Formula & Space group & Case & experiment & Theory & Remark & top zone-centre optical mode [cm^-1] \\
\hline
Al2 Ru1 & I4/mmm & +1% biaxial strain in (001), no Poisson relaxation & - & DFT-PBEsol & without LO-TO splitting & 443 \\
gamma-germanium nitride & Fd$\bar{3}$m & biaxially strained by +0.75% in the (001) plane & unstrained Ge3N4 (Fd-3m): highest zone-centre phonon 856 cm⁻¹ (powder, Raman spectroscopy) & PET-MAD-S 1.6 (machine-learned potential) & without LO-TO splitting & 836 \\
Y2O3 & P-3m1 & on the lattice of La2O3 & unstrained Y2O3 (Ia-3): highest zone-centre phonon 592 cm⁻¹ (powder, Raman) & DFT-PBE & without LO-TO splitting & 406 \\
cubic HfO2 & Fm-3m & - & HfO2 (P21/c): highest zone-centre phonon 773 cm⁻¹ (Raman scattering) & DFT-PBE & without LO-TO splitting & 568 \\
Cd4 S3 Se1 & Pmm2 & biaxially strained by +1.6% in the (001) plane & - & DFT-r2SCAN & without LO-TO splitting & 284 \\
Fe1 H6 K2 Li1 & P4/mmm & - & - & PET-OMat-S (machine-learned potential) & without LO-TO splitting & 1650 \\
AlB2-type hafnium diboride & - & -0.8% uniaxial deformation along [0001] & - & DFT-r2SCAN & without LO-TO splitting & 814 \\
Ge1 O4 Si1 & Cmmm & - & - & MACE-MPA-0 (machine-learned potential) & without LO-TO splitting & 859 \\
Ge1 Sn1 & P6$_{3}$/mmc & - & - & DFT-r2SCAN & without LO-TO splitting & 134 \\
Ba2 O6 Pb1 Zr1 & P4/mmm & - & - & DFT-PBEsol & without LO-TO splitting & 692 \\
epsilon-titanium hydride & I4/mmm & biaxially strained by +1% in the (110) plane & - & revPBE & without LO-TO splitting & 1297 \\
NiO (nickel oxide) & P4$_{2}$/mmc & +1% uniaxial deformation along [100] & unstrained NiO (R-3m): highest zone-centre phonon 398.6 cm⁻¹ (295 K, infrared reflectivity) & rigid-ion Morse (force field) & without LO-TO splitting & 778 \\
Ag3 Ni3 Sn2 & P$\bar{4}$m2 & - & - & PET-OMat-S (machine-learned potential) & without LO-TO splitting & 196 \\
Al2 S1 Se1 & P3m1 & biaxially strained by +0.8% in the (0001) plane & - & PBE+D3(BJ) & without LO-TO splitting & 474 \\
S3 Sb2 Sc2 Te3 & Cm & - & - & PET-OMat-S+D3(BJ) (machine-learned potential) & without LO-TO splitting & 297 \\
zinc-blende InP & F-43m & +3.6% shear strain between [110] and [001] & InP (F-43m): highest zone-centre phonon 304 cm⁻¹ (at room temperature, by Raman scattering, on a single crystal) & Vashishta (force field) & without LO-TO splitting & 323 \\
zinc-blende ZnSe & F-43m & -3% biaxial strain in the (001) plane & unstrained ZnSe (zincblende, F-43m): highest zone-centre phonon 207 cm⁻¹ (Raman scattering) & DFT-PBE & without LO-TO splitting & 207 \\
InAs (indium arsenide) & - & -1% uniaxial deformation along [111] & unstrained InAs (F-43m): highest zone-centre phonon 221.8 cm⁻¹ (polycrystal, 295 K, micro-Raman) & GFN1-xTB (tight binding) & without LO-TO splitting & 230 \\
C8 Si1 Ti7 & P3m1 & - & - & GFN1-xTB (tight binding) & without LO-TO splitting & 811 \\
LaB6 & Pm-3m & - & highest zone-centre phonon 1258 cm⁻¹ (single crystal, A1g mode, highest of the Raman-active modes, Raman scattering) & DFT-PBEsol & doubtful; without LO-TO splitting & 1288 \\
Mg2 O6 Si1 Ti1 & Cm & - & - & MACE-MPA-0+D3(BJ) (machine-learned potential) & without LO-TO splitting & 893 \\
Cd4 Mg1 Te6 Zn1 & Cm & - & - & PET-MAD-S 1.6+D3(BJ) (machine-learned potential) & without LO-TO splitting & 266 \\
Se1 Te1 Zn2 & P3m1 & biaxially strained by -1.5% in the (11$\bar{2}$0) plane & - & DFT-r2SCAN & without LO-TO splitting & 219 \\
Ba4 Cd1 Mg1 Sn2 & R$\bar{3}$m & - & - & SevenNet-0 (machine-learned potential) & without LO-TO splitting & 106 \\